Computed values

formula & symmetry & system & theory & remark & result & measured \\
\hline
cristobalite-type BPO4 & I-4 & - & GW (G0W0@PBE) & - & theoretical E_gap 10.44 eV & - \\
manganese(II) chloride & C2/m, No. 12 & +2.4% biaxial strain in the (001) plane & DFT (LDA) & - & atomic volume 20.9 Å³/atom & - \\
Bi2Pd & I4/mmm & -1.2% uniaxial strain along [110] & PBE+D3(BJ) & - & atomic volume 24.0 Å³/atom & unstrained Bi2Pd (I4/mmm): volume 24.46 Å³/atom (diffraction) \\
Si & Ia-3 & - & DFT (PBEsol) & - & unit-cell parameter a 6.604 Å; mass density 2.591 g cm⁻³; mean nearest-neighbour (NN) spacing 2.342 Å & a = 6.628 Å (polycrystal, X-ray diffraction), density 2.559 g/cm³ (Si-III (gamma), cubic, metastable, after pressure release) \\
InGa2AlSb4 & R3m, No. 160 & -3% biaxial strain in the (0001) plane & DFT (PBEsol) & - & E_strain 19.41 meV per atom; half-trace of the in-plane stress tensor (compression negative) -3.530 GPa & - \\
tetragonal PbTiO3 & P4mm & +1.6% biaxial strain in the (001) plane, other dimensions held & revTPSS & - & E_strain 6.207 meV per atom; half-trace of the in-plane stress tensor (compression negative) 5.753 GPa & - \\
PtCoSi & P3m1, No. 156 & - & MACE-MPA-0 (machine-learned potential) & - & atomic volume 13.5 Å³/atom & - \\
InGa5P6 & Cm, No. 8 & - & revPBE & doubtful: it includes the strain energy of another functional's geometry & formation enthalpy -0.35 eV/atom & - \\
BiSb3S2Te4 & R3m, No. 160 & - & PET-OMat-S+D3(BJ) (machine-learned potential) & - & bulk modulus B_0 36 GPa & - \\
NbWS3Se & P3m1, No. 156 & - & PW91 & - & electronic density of states near the Fermi level (within about 0.2 eV) 0.463 states/eV per atom & - \\
ordered Hf0.6Ti0.4N & C2/m, No. 12 & +0.75% biaxial strain in the (100) plane & PET-OMAD-S (machine-learned potential) & - & atomic volume 10.7 Å³/atom & - \\
ordered Na2S0.5Se0.5 & P4/mmm, No. 123 & +2% biaxial strain in the (001) plane & r2SCAN+D3(BJ) & - & softest optical mode frequency at q = 0 (negative if unstable) 123.2 cm-1 & - \\
Na6SiSe & P-6m2, No. 187 & - & DFT (LDA) & - & formation enthalpy -0.28 eV/atom & - \\
Li8HfO6 & R-3, No. 148 & - & DFT (PBE) & - & hole effective mass m_h* harmonically averaged over directions 1.250 m₀ & - \\
half-Heusler titanium cobalt antimonide & - & +2.4% uniaxial strain along [110], other dimensions held & DFT (PBEsol) & without LO-TO splitting & highest phonon wavenumber at q = 0 (without LO–TO splitting) 256 cm-1 & unstrained TiCoSb (half-Heusler, F-43m): highest zone-centre phonon 264 cm⁻¹ (300 K, Raman spectroscopy) \\
HfZrSnS6 & P3m1, No. 156 & - & rev-vdW-DF2 & doubtful: it includes the strain energy of another functional's geometry & formation enthalpy -1.35 eV/atom & - \\
ordered W0.5Mo0.5O3 & P4212, No. 90 & - & DFT (PBEsol) & doubtful & hole effective mass m_h* harmonically averaged over directions 1.792 m₀ & - \\
GeGa2S4 & R-3m, No. 166 & - & rev-vdW-DF2 & - & electronic density of states near the Fermi level (within about 0.2 eV) 0.145 states/eV per atom & - \\
RuIn3 & P42/mnm, No. 136 & +1.2% biaxial strain in the (001) plane & DFT (PBE) & - & theoretical E_gap 0.24 eV & - \\
CaF2-type nickel disilicide & - & at 12 GPa & DFT (PBEsol) & - & electronic density of states near the Fermi level (within about 0.2 eV) 0.289 states/eV per atom; average band velocity magnitude at E_F 6.154 10⁵ m/s & - \\
As2STe2 & Cm & - & rev-vdW-DF2 & - & formation enthalpy -0.02 eV/atom & - \\
Ni2Ag3 & P-3m1, No. 164 & - & DFT (PBE) & - & formation enthalpy 0.35 eV/atom & - \\
VZn3 & Pm-3m, No. 221 & - & SevenNet-0 (machine-learned potential) & - & polycrystalline P-wave velocity 4.843 km s⁻¹; speed of sound (shear waves, polycrystal) 2.301 km s⁻¹; elastic-constant Debye temperature T_D 319.2 K & - \\
tungsten disulfide & - & 2D slab & DFT (PBEsol) & - & electron affinity 3.77 eV & - \\
lonsdaleite-type tin & - & -3% biaxial strain in the (11-20) plane & PET-OMat-S (machine-learned potential) & without LO-TO splitting & highest phonon wavenumber at q = 0 (without LO–TO splitting) 191 cm-1 & Sn (β-Sn, I41/amd): highest zone-centre phonon 126.6 cm⁻¹ (Γ5 mode, zero-pressure value of fit to pressure data, Raman spectroscopy) \\
WMoS2Se2 & P-6m2 & +0.5% biaxial strain in the (0001) plane & PET-OMAD-S+D3(BJ) (machine-learned potential) & - & E_strain 0.791 meV per atom; half-trace of the in-plane stress tensor (compression negative) 1.396 GPa & - \\
Pd2TeSeS2 & Pc, No. 7 & +3.6% uniaxial strain along [001] & DFT (r2SCAN) & - & theoretical min. direct gap 1.159 eV & - \\
Zn5Se4Te & I-4m2 & +1.5% shear strain between [110] and [001] & DFT (r2SCAN) & - & mean nearest-neighbour (NN) spacing 2.476 Å; shortest bond length from Zn to its first coordination sphere 2.459 Å; d_max from Zn to its first coordination shell 2.605 Å & - \\
SnReS2Se2 & - & 2D slab & DFT (r2SCAN) & - & WF 5.50 eV & - \\
ZrSi5C3Ge3 & P3m1, No. 156 & - & DFT (r2SCAN) & - & electronic density of states near the Fermi level (within about 0.4 eV) 0.217 states/eV per atom & - \\
ordered Al0.5Ga0.5P & P-4m2, No. 115 & P-4m2 order with 67% unlike pairs & GFN1-xTB (tight binding) & - & atomic volume 21.9 Å³/atom & - \\
HgZn5Se6 & Pm & - & mBJ & - & hole effective mass m_h* harmonically averaged over directions 0.453 m₀ & - \\